Calculations on NaLiSnF6 [P312] (on the lattice of NaLiTiF6) with DD-r2SCANH yield a computed band gap of 11.87 eV.

Calculations on TiSi2 [#11] with LAK yield a computed band gap of 0.00 eV. Experiment gives TiSi2 (Fddd) a band gap of 0 eV (a metal, no gap).

Calculations on In2GaAlSbP3 [#6] with HSE06 yield a computed band gap of 1.15 eV.

With revTPSS, we obtain for LuCo3B2 [P6/mmm] a computed band gap of 0.00 eV. Measurements on LuCo3B2 (P6/mmm) find a band gap of 0 eV (a metal, no gap).

Calculations on TiSSe [#156] with HSE06+D3(BJ) yield a computed band gap of 0.00 eV.

With mBEEF, we obtain for W2MoSi6 [#21] (remark: doubtful: so small a gap may close between the k-points) a computed band gap of 0.04 eV.

Calculations on PdB2O4 [#15] with HSE06 yield a computed band gap of 1.63 eV.

With WC, we obtain for Ag2In [C2/c] a computed band gap of 0.00 eV.

With HSE06, we obtain for Pb5S2Se2Te [#160] (uniaxial [0001] strain of +1%) a computed band gap of 0.78 eV.

With PBEsol, we obtain for HgZn4STe4 [#160] a computed band gap of 0.00 eV.

Calculations on L21 ZrRu2Sn (under biaxial strain of +1% in the (001) plane, other dimensions fixed) with rev-vdW-DF2 yield a computed band gap of 0.00 eV.

With PBEsol, we obtain for chalcopyrite CdSiAs2 [#122] a computed band gap of 0.59 eV. Measurements on it find a band gap of 1.6 eV (chalcopyrite, 298 K).

With r2SCAN, we obtain for SrCdOSe [P63mc] a computed band gap of 1.97 eV.

With HISS, we obtain for WVSi2C4 [#156] a computed band gap of 0.00 eV.

Calculations on Rb2LiInF6 [Fm-3m] with HSE06 yield a computed band gap of 7.85 eV.

Calculations on CuAlS2 [R-3m] with MGGAC yield a computed band gap of 2.06 eV. As measured, CuAlS2 (I-42d) has a band gap of 3.35 eV.

Calculations on YCrF6 [#148] (under biaxial strain of -4.5% in the (0001) plane, other dimensions fixed) with PBE0 yield a computed band gap of 6.65 eV.

With HSE06, we obtain for LaYSc2Au4Al4 [#12] a computed band gap of 0.00 eV.

With rVV10, we obtain for Ge2S3Se [#6] ((100) biaxial strain, ε = +2%) (remark: doubtful: the gap is so narrow that the bands may be crossed or inverted) a computed band gap of 0.04 eV.

With MGGAC, we obtain for KSeO2H [P21/m] (on the lattice of KSeO2F) a computed band gap of 3.29 eV.

With HSE06, we obtain for TaMn4Ru [#216] ((111) biaxial strain, ε = +2%) a computed band gap of 0.00 eV.

With PBEsol, we obtain for Ra2AuInO4 [#123] ((110) biaxial strain, ε = +1.5%) a computed band gap of 1.06 eV.

With HSE06, we obtain for NaLi2AgI4 [I-42m] (-4.5% uniaxial strain along [110]) a computed band gap of 4.11 eV.

Calculations on WTiRu6 [#187] with HSE06 yield a computed band gap of 0.00 eV.